## YNbO4 (space group P-4m2), at 12 GPa
PET-OMat-S+D3(BJ) (machine-learned potential) results
volume: 10.9 Å³/atom
measured: YNbO4 (C2/c) at ambient pressure: volume 12.36 Å³/atom (diffraction)

## ordered In₀.₄Ga₀.₄Al₀.₂As (space group #160), 43% unlike-species pairs, R3m ordering
DFT (r2SCAN) results
volume: 25.0 Å³/atom

## Mo₂WTa₃ (space group #38)
DFT (r2SCAN) results
volume: 16.7 Å³/atom

## SnGeSb4Te8 (space group Cm), -1.2% biaxial strain in the (001) plane
DFT (PBEsol) results
volume: 31.7 Å³/atom